First-principles data

r2SCAN shifted to the HSE06 gap gives Sr2Pd3O8 in No. 166 an ordinary-ray index of refraction at a wavelength of 589 nm of 2.61 and a n (E ∥ c, λ = 589 nm) of 2.29.

r2SCAN+rVV10 shifted to the HSE06 gap predicts that La2IBr5 in No. 6 has a refractive index n at 3° from [100] (λ = 589 nm) of 2.11, a n(589 nm) nearly ⊥ ab of 2.14 and a n (E ∥ b, λ = 589 nm) of 2.17.

r2SCAN+rVV10 shifted to the HSE06 gap gives Rb2ZrAs2S6 in No. 147 an ordinary-ray index of refraction at a wavelength of 589 nm of 2.99 and a n (E ∥ c, λ = 589 nm) of 2.34.

r2SCAN+rVV10 shifted to the HSE06 gap gives C16H18N2O9 in P1 a refractive index n at 24° from [100] (λ = 589 nm) of 1.50, a refractive index at 589 nm at 15° to the c axis of 1.89 and a refractive index for 589 nm light polarised at an angle of 33° to the b-axis of 1.97.

r2SCAN+rVV10 shifted to the HSE06 gap gives CsRb2AlAs2 in Ibam an index of refraction for a-polarized light (589 nm) of 3.18, a n (E ∥ b, λ = 589 nm) of 2.63 and a n (E ∥ c, λ = 589 nm) of 2.92.

r2SCAN shifted to the HSE06 gap gives GeO2 in No. 12 a n (E ∥ c, λ = 589 nm) of 1.86, an index of refraction for a-polarized light (589 nm) of 1.91 and a n (E ∥ b, λ = 589 nm) of 1.96. In the lab, GeO2 (P3221) shows a refractive index of 1.695 (single crystal, at 589 nm, in the basal plane, polarizing microscope). In the lab, GeO2 (α-quartz type, P3121) shows a refractive index of 1.735 (along c).

r2SCAN shifted to the HSE06 gap gives Ba4BiSbO8 in No. 65 an index of refraction for a-polarized light (589 nm) of 2.13, a n (E ∥ b, λ = 589 nm) of 2.16 and a n (E ∥ c, λ = 589 nm) of 2.14.

r2SCAN+U shifted to the HSE06 gap gives FrCoF4 in No. 2 a refractive index n at 39° from [100] (λ = 589 nm) of 1.55, a refractive index at 589 nm at 22° to the c axis of 1.58 and a refractive index for 589 nm light polarised at an angle of 32° to the b-axis of 1.63.

r2SCAN+rVV10 shifted to the HSE06 gap predicts that In2GeI8 in No. 12 has a n (E ∥ b, λ = 589 nm) of 2.37, a refractive index at 589 nm at 31° to the c axis of 2.48 and a refractive index n at 30° from [100] (λ = 589 nm) of 2.52.

r2SCAN+rVV10 shifted to the HSE06 gap gives C26H30N4O9 in No. 5 a refractive index at 589 nm at 31° to the c axis of 1.66, a n (E ∥ b, λ = 589 nm) of 1.72 and a refractive index n at 42° from [100] (λ = 589 nm) of 1.88.

r2SCAN shifted to the HSE06 gap gives Li2Ag2MgCl6 in No. 12 a n (E ∥ b, λ = 589 nm) of 1.81, a refractive index n at 6° from [100] (λ = 589 nm) of 1.81 and a n(589 nm) nearly ⊥ ab of 1.85.

r2SCAN shifted to the HSE06 gap gives Li4BiRhO6 in No. 5 a refractive index n for 589 nm light polarised normal to (001) of 2.16, a n (E ∥ b, λ = 589 nm) of 2.82 and an index of refraction for a-polarized light (589 nm) of 2.85.

r2SCAN shifted to the HSE06 gap predicts that NaLi2YAs2 in No. 164 has an ordinary-ray index of refraction at a wavelength of 589 nm of 3.88 and a n (E ∥ c, λ = 589 nm) of 4.43.

r2SCAN shifted to the HSE06 gap gives SnSiO3 in No. 13 a refractive index at 589 nm for light polarized almost perpendicular to the bc plane of 1.94, a n (E ∥ b, λ = 589 nm) of 1.97 and a refractive index at 589 nm at 9° to the c axis of 2.01.

r2SCAN+rVV10 shifted to the HSE06 gap predicts that SrAs4 in No. 92 has an ordinary-ray index of refraction at a wavelength of 589 nm of 3.68 and a n (E ∥ c, λ = 589 nm) of 3.97.

r2SCAN shifted to the HSE06 gap gives Sr2SmSbO6 in P21/c a n(589 nm) nearly ⊥ ab of 1.90, a n (E ∥ b, λ = 589 nm) of 1.91 and a refractive index n at 8° from [100] (λ = 589 nm) of 1.91.